rhombohedral TiZnLa<sub>2</sub>O<sub>6</sub> in R-3 by r²SCAN => static dielectric constant ε<sub>0</sub> 68.8 [experiment: La(Zn0.5Ti0.5)O3 (alloy, P21/c): static permittivity = 34 (ceramic, at 10 GHz)]
tetragonal AlHg<sub>2</sub>AgSe<sub>4</sub> in I-42m by PET-OMAD-S (machine-learned potential) (remark: without LO-TO splitting) => highest phonon wavenumber at q = 0 (without LO–TO splitting) 335 cm-1
PtFe3 in R-3m by SOGGA => magnetic moment 2.07 μB/atom [experiment: PtFe3 (Cu3Au (L1_2) type, ordered, Pm-3m): saturation moment per atom = 2.2 μB (extrapolated to 0 K, magnetization)]
tetragonal AgCu<sub>3</sub> in I4/mmm by MACE-MPA-0 (machine-learned potential) => lowest Γ-point phonon frequency excluding acoustic modes (imaginary reported as negative) 110.8 cm-1
tetragonal HfScP<sub>2</sub> in P4/mmm by LDA => E<sub>f</sub> -1.53 eV atom⁻¹
monoclinic LaAcCs<sub>2</sub>Se<sub>4</sub> in P2/m by HSE => E<sub>f</sub> -2.01 eV atom⁻¹
MgLaCuP2 in P3m1 by PET-OMAD-S (machine-learned potential) => incompressibility 77 GPa
monoclinic ZnAgKS<sub>2</sub> in P2/c by LDA => calculated direct gap E<sub>g</sub>,dir 1.554 eV
tetragonal PdIrNb<sub>2</sub> in P4/mmm by GGA-PBEsol => bulk resistivity at room temperature 17.7 μΩ-cm
hexagonal ZnMg<sub>2</sub>O<sub>3</sub> in P-6m2 by M11 => calculated energy band gap 9.55 eV
NaGaSe2O8 in C2/m by HLE16 (remark: doubtful) => direction-averaged hole mass m<sub>h</sub> (harmonic mean) 2.607 m0
trigonal InSiTe<sub>3</sub> in P-31m, +2.4% biaxial strain in the (0001) plane by HSE06+D3 (remark: without LO-TO splitting) => highest phonon wavenumber at q = 0 (without LO–TO splitting) 499 cm-1
MoInO4 in I41md by HSE12 => magnetic moment 0.17 μB/atom
monoclinic NaC<sub>2</sub>N<sub>2</sub>Br in C2/m by r²SCAN => E<sub>f</sub> 0.04 eV atom⁻¹
RbReCl6 in R-3, on the lattice of CsReCl6 by MS-B86bl => magnetic moment 0.25 μB/atom
VSnTaS6 in P3m1 by r2SCAN+rVV10 (remark: without LO-TO splitting) => highest phonon wavenumber at q = 0 (without LO–TO splitting) 396 cm-1
PbZn3S4 in P-43m by PET-OMat-S (machine-learned potential) => lowest Γ-point phonon frequency excluding acoustic modes (imaginary reported as negative) 60.31 cm-1
tetragonal SnHgK<sub>2</sub>Se<sub>4</sub> in I-42m, -3% biaxial strain in the (001) plane by PBEsol+D3(BJ) => E(ε) − E(0) 10.04 meV/atom, avg. in-plane stress (+ = tension) -2.091 GPa
monoclinic ordered Si<sub>0.5</sub>Ge<sub>0.5</sub> in P2<sub>1</sub>, -2% uniaxial strain along [100] by r²SCAN => E(ε) − E(0) 4.724 meV/atom, σ (uniaxial, tension positive) -3.884 GPa
hexagonal CoRh<sub>2</sub>Mo<sub>3</sub> in P-6m2, at 4 GPa by r²SCAN => change in cell volume -1.526 %
orthorhombic InZn<sub>2</sub>Cu<sub>3</sub>Hf<sub>3</sub>Mg<sub>3</sub> in Imm2 by AM05 => density of states N(E) averaged over approximately E<sub>F</sub> ± 0.4 eV 0.365 states/eV per atom
monoclinic GaInSc<sub>2</sub>N<sub>4</sub> in Pm by r²SCAN => E<sub>f</sub> -1.10 eV atom⁻¹
tetragonal Mg<sub>2</sub>Rb<sub>2</sub>PSb in P4mm by PBEsol on HSE06 bands with spin–orbit coupling => directionally averaged electron mobility at 300 K 225.3 cm²/Vs, basal-plane electron mobility at 300 K 230.3 cm²/Vs, c-axis electron mobility at 300 K 215.3 cm²/Vs, μ<sub>h</sub> (300 K, directional average) 35.45 cm²/Vs, basal-plane hole mobility at 300 K 49.95 cm²/Vs, mobility of holes in the c direction at 300 K 6.440 cm²/Vs
cristobalite-type GeO<sub>2</sub> in P4<sub>1</sub>2<sub>1</sub>2 by r2SCAN+rVV10 => volume per atom 14.0 Å³ per atom [experiment: GeO2 (P42/mnm): volume = 9.21 Å³/atom (diffraction)]